## Co2Pd (P-3m1, #164), -3% equibiaxial strain in (0001)
MACE-MPA-0 (machine-learned potential) results
volume: 12.1 Å³/atom

## HfSi (P63/mmc), at 4.5 GPa
PBE results
volume: 19.4 Å³/atom
expt.: HfSi (Pnma) at ambient pressure: volume = 16.97 Å³/atom (diffraction)

## Sr2ZrSnO6 (Amm2, #38), 2 GPa
PET-OMat-S (machine-learned potential) results
volume: 14.0 Å³/atom

## CSi7 (Amm2), at 1.5 GPa
PBEsol results
volume: 17.1 Å³/atom

## rock-salt lead(II) telluride (Fm-3m, #225), uniaxially strained by +0.75% along [111]
PBE results
volume: 35.5 Å³/atom
expt.: unstrained PbTe (Fm-3m): volume = 33.73 Å³/atom (diffraction)

## GaB5N5As (P3m1, #156)
GFN1-xTB (tight binding) results
volume: 9.5 Å³/atom

## NbMoGe2Si2 (Pm, #6), -1.5% equibiaxial strain in (001)
PET-OMat-S (machine-learned potential) results
volume: 15.5 Å³/atom

## MnFe3 (Pmm2, #25), -0.8% equibiaxial strain in (010)
PET-OMat-S (machine-learned potential) results
volume: 10.1 Å³/atom